First-principles data

| Compound | Symmetry | experiment | Theory | Bulk elastic modulus [GPa] |
|---|---|---|---|---|
| CaLu2ZrSeS5 | Cm, no. 8 | - | r²SCAN+rVV10 | 47 |
| Ba4Pb2Ga3Ta3O18 | Imm2, no. 44 | - | r²SCAN | 165 |
| Sb16Se21S3 | P-1 | - | r²SCAN+rVV10 | 26 |
| pyrochlore Y2Ti2O7 | Fd-3m, no. 227 | bulk modulus 170.7 GPa (single crystal, resonant ultrasound spectroscopy) | PBEsol | 200 |
| dhcp Al | P63/mmc, no. 194 | Al (Fm-3m): bulk modulus 75 GPa (293 K) | r²SCAN | 92 |
| Sc2ON | I41/amd | - | r²SCAN | 201 |
| Y3AlO6 | P21/c | - | r²SCAN | 177 |
| CuTe | P-3m1, no. 164 | - | r²SCAN | 33 |
| SrO2 | C2/c, no. 15 | - | r²SCAN | 68 |
| Ag2Cu2TeO6 | C2/m | - | r²SCAN | 57 |
| Ba9Hg2Se9 | I4/mmm, no. 139 | - | r²SCAN+rVV10 | 37 |
| HfB12 | Fm-3m, no. 225 | - | r²SCAN | 242 |
| TiNi4As2 | P42/mnm | - | r²SCAN | 181 |
| K8Na3GaAl4F24 | Pm-3m, no. 221 | - | r²SCAN | 52 |
| Pd2Ag | I4/mmm | - | r²SCAN | 154 |
| TiWPd6 | P63/mmc, no. 194 | - | r²SCAN | 218 |
| Ta2NbO4(PO4)2F | P21/c, no. 14 | - | r²SCAN+rVV10 | 69 |
| V2Mo2O11 | P-1, no. 2 | - | r²SCAN | 82 |
| Ge15Si8 | Pm-3n | - | r²SCAN+rVV10 | 70 |
| Y7CdF23 | Pm, no. 6 | - | r²SCAN | 93 |
| TaNbB2 | Pmn21, no. 31 | - | r²SCAN | 287 |
| HfTi4N5 | I4/mmm, no. 139 | - | r²SCAN | 284 |
| hexagonal TaB2 | - | bulk modulus 336.3 GPa (AlB2-type hexagonal, powder, equation of state from high-pressure X-ray diffraction) | r²SCAN | 317 |
| KZr3Te2 | P4/mmm | - | r²SCAN | 56 |
| BaZnAs2 | Pnma, no. 62 | - | r²SCAN+rVV10 | 52 |
| Zr16N17 | R-3m, no. 166 | - | r²SCAN | 243 |
| LiBiO2(OH)2 | C2/m, no. 12 | - | r²SCAN+rVV10 | 53 |
| Cs4Rb8Cu12SbO4(AsO4)7 | R3m | - | r²SCAN | 25 |
| Li5Ba6Cu5MgGe4Si2S24 | P1, no. 1 | - | r²SCAN | 48 |
| Ni20Zn3B6 | Fm-3m, no. 225 | - | r²SCAN | 233 |
| Heusler Fe2TiSn | - | - | r²SCAN | 132 |
| Y2Pt | Pnma, no. 62 | - | r²SCAN | 74 |